DFT results

| Formula | Space group | Case | Functional | Remark | Result | experimental value |
|---|---|---|---|---|---|---|
| HgPbO$_3$ | R-3c | $\mathrm{N_{O}}$, 16.7% N doping | DFT-PBEsol | - | net μ$_{spin}$ per cell 1.01 Bohr magnetons; largest on-site spin moment 0.613 Bohr magnetons | - |
| RuNiGe$_2$ | P2$_1$ | - | SevenNet-l3i5 (machine-learned potential) | - | bulk modulus K 140 GPa | - |
| Ga$_2$AlN$_2$P | Cm | neutral $\mathrm{V_{N}}$ (site 4 of 4), 24-atom simulation cell | DFT-PBEsol | - | average outward displacement of the defect's nearest neighbors 0.016 angstrom; maximum atomic displacement in the host lattice 0.416 angstrom | - |
| CsCrS$_2$ (11-20) | R-3m | 5.5 Å thick | DFT-HSE06 | - | largest on-site spin moment 2.998 Bohr magnetons | - |
| HfSeTe | P3m1 | nanosheet, 1 layer thick | r²SCAN+D3(BJ) | - | average nearest-neighbour interatomic distance 2.738 angstrom; vertical distance between the top and bottom atoms 3.281 angstrom; lattice parameter a 3.867 angstrom | - |
| cesium silver indium chloride double perovskite | - | - | DFT-PBEsol | - | volume 28 Å^3/atom | volume 28.68 Å³/atom (213 K, diffraction) |
| IrNi3 | R-3m | - | DFT-PBE | - | magnetization M 0.6 μB/atom | - |
| zirconium(IV) sulfide | P6$_3$mc | - | PBE+D3(BJ) | - | lattice parameter a 3.639 angstrom; unit-cell parameter c 11.58 angstrom; calculated density 3.885 g/cm3; average nearest-neighbour interatomic distance 2.557 angstrom; average interlayer distance d 5.789 angstrom | ZrS2 (P-3m1): density 3.82 g/cm³ (pycnometry) |
| HZO | P-42$_1$m | - | HSE06@PBE | - | calculated E$_g$^dir 5.701 eV | - |
| niobium phosphide | I4$_1$md | - | DFT-r2SCAN | doubtful: it includes the strain energy of another functional's geometry | E$_f$ -1.1 eV atom⁻¹ | - |
| NbPt$_2$ (010) | Immm | 8.0 Å thick | DFT-PBEsol | - | density of electronic states g(E) within roughly 0.2 eV on either side of the Fermi level 0.766 states/eV per atom | - |
| Ti2Pt2AlAs | Pmn21 | (100) surface, 7.7 Å film | PET-OMAD-S (machine-learned potential) | - | surface energy per unit area 1.8 J m-2 | - |